First-principles data

Compound  Space group  Case  Theory  Remark  Result  observed
AuSr₈N₄  R3̄m, No. 166  -  DFT (r2SCAN)  -  density of states within about 0.4 eV of the Fermi energy 0.232 states/eV per atom  -
cubic perovskite NbBaO₃  Pm3̄m, No. 221  Li substitutional on Nb (Li_{Nb}), sublattice concentration 1/8  HISS  doubtful  density of states within about 0.4 eV of the Fermi energy 0.109 states/eV per atom  -
Pt2Te3  C2/m  Ge substituting for Pt (next to 3 Pt and 3 Te), 1 in 12  hybrid DFT (HSE06)  -  density of states within about 0.4 eV of the Fermi energy 0.262 states/eV per atom  -
Al₃GaCo₃  R3̄m, No. 166  Zn substitutional on Ga (Zn_{Ga}), sublattice concentration 1/4  DFT (r2SCAN)  -  density of states within about 0.4 eV of the Fermi energy 0.414 states/eV per atom; spin polarization near the Fermi level 25.40 %; total spin magnetic moment of the cell 3.952 μ_B; highest spin moment of any atom 0.422 μ_B  -
Ga₄PdRh₂Y  R3̄m, No. 166  neutral Ga-on-Pd antisite (Ga_{Pd}), 32-atom simulation cell  rev-vdW-DF2  -  density of states within about 0.4 eV of the Fermi energy 0.462 states/eV per atom  -
Rh₅IrMo₂  Amm2, No. 38  neutral Rh-on-Ir antisite (Rh_{Ir}), 32-atom simulation cell  SOGGA  -  density of states within about 0.4 eV of the Fermi energy 0.783 states/eV per atom  -
RhYMg  P31m, No. 157  Zr substitutional on Y (Zr_{Y}), sublattice concentration 1/9  DFT (LDA)  -  density of states within about 0.4 eV of the Fermi energy 0.585 states/eV per atom  -
Ni₃IrY₂As₄  P4̄m2, No. 115  neutral Ir-on-Ni antisite (Ir_{Ni}) (4-fold site), 30-atom simulation cell  HISS  -  density of states within about 0.4 eV of the Fermi energy 0.265 states/eV per atom  -
Ni₃Hf₄P₈  P4̄m2, No. 115  Zr substitutional on Hf (Zr_{Hf}) (10-fold site), dopant: Zr, 25%  DFT (r2SCAN)  -  density of states within about 0.4 eV of the Fermi energy 0.390 states/eV per atom  -
tetragonal CaSi₂  -  Cd substitutional on Ca (Cd_{Ca}), sublattice concentration 1/18  r2SCAN+D3(BJ)-ATM  -  density of states within about 0.4 eV of the Fermi energy 0.274 states/eV per atom  -
Pt₃B  P222₁, No. 17  -  DFT (r2SCAN)  -  density of states within about 0.4 eV of the Fermi energy 0.435 states/eV per atom  -
Fe₆YSi₆  P6/mmm, No. 191  Ga substitutional on Si (Ga_{Si}) (site 2 of 3), sublattice concentration 1/18  DFT (r2SCAN)  -  density of states within about 0.4 eV of the Fermi energy 0.459 states/eV per atom; spin polarization near the Fermi level -12.75 %; total spin magnetic moment of the cell 36.47 μ_B; highest spin moment of any atom 2.266 μ_B  -
Ni₂Pt₂Co  I4mm, No. 107  -  DFT-PBEsol  -  density of states within about 0.4 eV of the Fermi energy 1.343 states/eV per atom; spin polarization near the Fermi level -44.93 %; highest spin moment of any atom 1.863 μ_B  -
Ta5CN4  P-6m2  F substituting for N (site 2 of 2), 1 in 16  DFT-PBEsol  -  density of states within about 0.4 eV of the Fermi energy 0.240 states/eV per atom  -
Rh₈ReNb₇  C2/m, No. 12  large pair separation  hybrid DFT (HSE06)  -  density of states within about 0.4 eV of the Fermi energy 0.583 states/eV per atom  -
Sn₇Ru₅  I4mm, No. 107  -  r2SCAN+SOC  -  density of states within about 0.4 eV of the Fermi energy 0.666 states/eV per atom  -
Fe₃Si  Fm3̄m, No. 225  -  DFT (r2SCAN)  -  density of states within about 0.4 eV of the Fermi energy 0.747 states/eV per atom; spin polarization near the Fermi level -42.78 %; highest spin moment of any atom 2.657 μ_B  ordered moment = 2.2 μB (for Fe, the larger of two, with eight Fe neighbours)
Y3Cu2In3  P31m  -  DFT-PBEsol  -  density of states within about 0.4 eV of the Fermi energy 0.648 states/eV per atom  -
Mg2Ga  P-62c  -  DFT (r2SCAN)  doubtful  density of states within about 0.4 eV of the Fermi energy 0.288 states/eV per atom  -
Au₇Ca  Fm3̄m, No. 225  neutral Au self-interstitial (Auᵢ), 32-atom simulation cell  rVV10  -  density of states within about 0.4 eV of the Fermi energy 0.298 states/eV per atom  -
Sn₃RhCa₃  C2/m, No. 12  -  vdW-DF3-opt1  -  density of states within about 0.4 eV of the Fermi energy 0.471 states/eV per atom  -
Au₅Pd₅Mg₂  C2/m, No. 12  -  DFT (r2SCAN)  -  density of states within about 0.4 eV of the Fermi energy 0.356 states/eV per atom  -
Ga₃Zn₄AgSr₂  P4̄m2, No. 115  neutral Ag-on-Zn antisite (Ag_{Zn}) (site 3 of 3), 30-atom simulation cell  r2SCAN+rVV10  -  density of states within about 0.4 eV of the Fermi energy 0.381 states/eV per atom  -
ordered Ta₀.₄₃₇₅Nb₀.₅₆₂₅  Pm3̄m, No. 221  neutral Nb vacancy (V_{Nb}) (next to 8 Nb), 32-atom simulation cell  HISS  -  density of states within about 0.4 eV of the Fermi energy 0.945 states/eV per atom  -
VMoS₂Se₂  Pm, No. 6  neutral S-on-Mo antisite (S_{Mo}) (next to 4 S and 2 Se), 24-atom simulation cell  r2SCAN+D3(BJ)  -  density of states within about 0.4 eV of the Fermi energy 0.275 states/eV per atom; spin polarization near the Fermi level -25.34 %; total spin magnetic moment of the cell 3.918 μ_B; highest spin moment of any atom 1.001 μ_B  -
WRuCo2  P4/mmm  -  TM  -  density of states within about 0.4 eV of the Fermi energy 0.810 states/eV per atom  -
Sc2PdAu  P4/mmm  neutral Sc-on-Au antisite, 32-atom cell  hybrid DFT (HSE06)  -  density of states within about 0.4 eV of the Fermi energy 0.526 states/eV per atom  -
Ni6Ag2Co3CuSn4  Cm  -  hybrid DFT (HSE06)  -  density of states within about 0.4 eV of the Fermi energy 0.336 states/eV per atom; spin polarization near the Fermi level -9.40 %; highest spin moment of any atom 1.931 μ_B  -
post-perovskite IrCaO₃  -  Sb substitutional on Ir (Sb_{Ir}), sublattice concentration 1/6  DFT (r2SCAN)  -  density of states within about 0.4 eV of the Fermi energy 0.416 states/eV per atom  -
Nb₃Te₄  P6₃/m, No. 176  Cl substitutional on Te (Cl_{Te}) (6-fold site), sublattice concentration 1/16  AM05  -  density of states within about 0.4 eV of the Fermi energy 0.433 states/eV per atom  -
rock-salt ScSe  Fm-3m  Lu substituting for Sc, 1 in 16  rev-vdW-DF2  -  density of states within about 0.4 eV of the Fermi energy 0.644 states/eV per atom  -
Ru₂MnSc₂Hf  I4/mmm, No. 139  -  DFT (r2SCAN)  -  density of states within about 0.4 eV of the Fermi energy 0.576 states/eV per atom; spin polarization near the Fermi level -43.90 %; highest spin moment of any atom 3.283 μ_B  -